Simulation summary

B11 TiAg (P4/nmm), +0.75% uniaxial strain along [001] by GGA-PBEsol -> cell parameter a 2.868 Å, c-axis length 8.099 Å, volumetric mass density 7.764 g/cc, mean nearest-neighbor separation 2.819 Å, min. Ti–1NN distance 2.770 Å, distance from titanium to the furthest atom in its first coordination sphere 2.902 Å; vs experimental value: unstrained TiAg (P4/nmm): a = 2.903 Å
hafnium zirconate (Pc), -1.6% (001) biaxial strain by GGA-PBEsol -> energy relative to the unstrained structure 7.213 meV atom⁻¹, average in-plane stress (tensile positive) -6.478 GPa
BaCaSn2O6 (Amm2) by SevenNet-l3i5 (machine-learned potential) (remark: without LO-TO splitting) -> top zone-centre optical mode 723 cm⁻¹
Ni2Sn (P63/mmc) by LDA -> elastic tensor component C33 331.6 GPa, elastic tensor component C44 32.72 GPa, Voigt-Reuss-Hill Poisson ratio ν_VRH 0.393, aggregate compressional wave velocity VP 4.950 km s⁻¹, S-wave velocity of the polycrystalline material 2.075 km s⁻¹, Debye temperature from elastic wave velocities 297.0 K
HfZrCN (P4/mmm) by r²SCAN -> DOS within ~0.2 eV of EF 0.222 states/eV per atom, average vF 9.035 10⁵ m/s, G_Hill 195.8 GPa, modulus of elasticity (Hill average) 468.4 GPa, elastic tensor component C11 508.7 GPa, elastic tensor component C12 147.4 GPa
bridgmanite (MgSiO3) (Pnma), +1.5% uniaxial strain along [100] by LDA -> direction-averaged hole mass mh (harmonic mean) 1.400 mₑ, energy relative to the unstrained structure 2.817 meV atom⁻¹, uniaxial stress σ (positive in tension) 7.149 GPa
magnesium orthogermanate (P-3m1), +1% (0001) biaxial strain by HSE06@PBE -> calculated energy gap 5.08 eV; vs experimental value: Mg2GeO4 (spinel, Fd-3m): optical gap 5.1 eV (film, spectroscopic ellipsometry)
TiVO4 (Pmmm) by GGA-PBEsol -> net magnetic moment μ 0.17 μB per atom
AlTaO4 (Pbcn), -1% uniaxial strain along [010] by GGA-PBEsol -> direction-averaged hole mass mh (harmonic mean) 1.465 mₑ, energy relative to the unstrained structure 1.084 meV atom⁻¹, uniaxial stress σ (positive in tension) -3.256 GPa
Li2ThN2 (P-3), under 9 GPa by AM05 -> calculated energy gap 2.07 eV
Cu3Au-type Pt3Pb by r²SCAN -> mean atomic volume 17.1 Å³ per atom; vs experimental value: volume 16.71 Å³/atom (diffraction)
Bi2RuCoO6 (P4/mmm) by LDA+U -> calculated energy gap 0.00 eV